Calculated properties

| Compound | Space group | System | measured | Method | Remark | Result |
|---|---|---|---|---|---|---|
| RuNiGaAl | P4mm | -3% biaxial strain in the (001) plane, other dimensions held | - | DFT (LDA) | - | theoretical bandgap 0.0 eV |
| PbGe2Te3 | P-3m1 | +0.5% biaxial strain in the (0001) plane | - | DFT (PBEsol) | - | total energy per atom referenced to zero strain 0.350 meV/atom; average in-plane stress (tensile positive) 0.408 GPa |
| K₂AuYCl₆ | #225 | - | - | PET-OMat-S (machine-learned potential) | - | heat of formation -1.8 eV atom⁻¹ |
| TaVS₅ | #107 | - | - | DFT (PBE) | - | cell volume per atom 32 Å³ per atom |
| TaSTe | #187 | - | - | PBE+D3(BJ) | - | cell volume per atom 21 Å³ per atom |
| ruthenium metal (Ru) | - | - | volume = 13.57 Å³/atom (diffraction) | DFT (PBE) | - | cell volume per atom 14 Å³ per atom |
| PbZr3O4H6 | Fm-3m | at 12 GPa | - | DFT (PBEsol) | - | cell volume per atom 10 Å³ per atom |
| ordered Ge₀.₅Sn₀.₅V₂C₂ | #44 | - | - | MACE-MPA-0 (machine-learned potential) | - | cell volume per atom 14 Å³ per atom |
| Ga₅InN₆ | #164 | - | - | DFT (LDA) | - | volumetric mass density 7.843 g/cm³; mean nearest-neighbour distance 2.116 Å; a 3.008 Å; lattice constant c 14.79 Å; average distance from the Ga site to its 6 nearest neighbors 2.108 Å |
| NiAs-type CrTe | P63/mmc | +2.4% biaxial strain in the (11-20) plane, other dimensions held | unstrained CrTe (NiAs type, P63/mmc): ordered moment = 2.45 μB (for Cr) | BLYP | - | density of states within about 0.2 eV of the Fermi energy 0.704 states/eV per atom; spin polarisation near the Fermi level 35.35 %; largest single-site spin moment (m_max) 3.436 μB |
| LaY₄N₅ | #166 | - | - | DFT (PBE) | without LO-TO splitting | maximum zone-center phonon frequency (no LO-TO splitting) 530 1/cm |
| tantalum digermanide (TaGe₂) | #139 | - | - | PET-OMat-S (machine-learned potential) | - | heat of formation -0.2 eV atom⁻¹ |
| ordered HgS₀.₂₅Te₀.₇₅ | #25 | - | - | Stillinger-Weber (force field) | - | cell volume per atom 31 Å³ per atom |
| zincblende germanium carbide | #216 | - | - | DFT (PBEsol) | - | cell volume per atom 12 Å³ per atom |
| ordered CdS₀.₅Se₀.₅ | #187 | - | - | SevenNet-0 (machine-learned potential) | - | softest optical mode frequency at q = 0 (negative if unstable) 49.37 1/cm |
| Mg3Al2N4 | C2/c | +3% uniaxial strain along [001] | - | PBE+D3(BJ) | - | cell volume per atom 11 Å³ per atom |
| WSTe | #160 | - | - | PBE+D3(BJ) | - | elastic stiffness constant C33 69.78 GPa; elastic stiffness constant C44 22.41 GPa; VRH Poisson's ratio 0.215 |
| Rb₂FBr | #127 | -0.5% uniaxial deformation along [100] | - | DFT (r2SCAN) | doubtful | hole eff. mass (directional harmonic avg.) 1.085 m0 |
| TlGaTi₂S₆ | #25 | -1.5% uniaxial deformation along [100] | - | DFT (PBEsol) | - | a 4.712 Å; unit-cell edge length b 9.370 Å; lattice constant c 5.233 Å; volumetric mass density 4.040 g/cm³; mean nearest-neighbour distance 2.325 Å; smallest first-neighbour distance of titanium 2.123 Å |
| ordered Cs₀.₂₅Rb₀.₇₅I₀.₅Br₀.₅ | #139 | - | - | SevenNet-0 (machine-learned potential) | - | bulk modulus 11 GPa |
| Ca₃ZnO₄ | #166 | - | - | DFT (PBE) | - | average electron effective mass 0.46 m0 |
| Ta2NbCN2 | Cm | Cm order with 56% unlike pairs | - | DFT (r2SCAN) | - | density of states within about 0.4 eV of the Fermi energy 0.216 states/eV per atom |
| VW | #221 | - | - | DFT (PBE) | - | density of states within about 0.2 eV of the Fermi energy 0.798 states/eV per atom; avg. Fermi velocity v_F 5.748 10⁵ m/s; total-energy difference E − E_Cmmm -13.02 meV/atom |
| Ba2CuTlO5 | P4/mmm | +2% biaxial strain in the (001) plane | unstrained Ba2CuTlO5 (P4/mmm): volume = 15.71 Å³/atom (diffraction) | DFT (PBE) | - | cell volume per atom 16 Å³ per atom |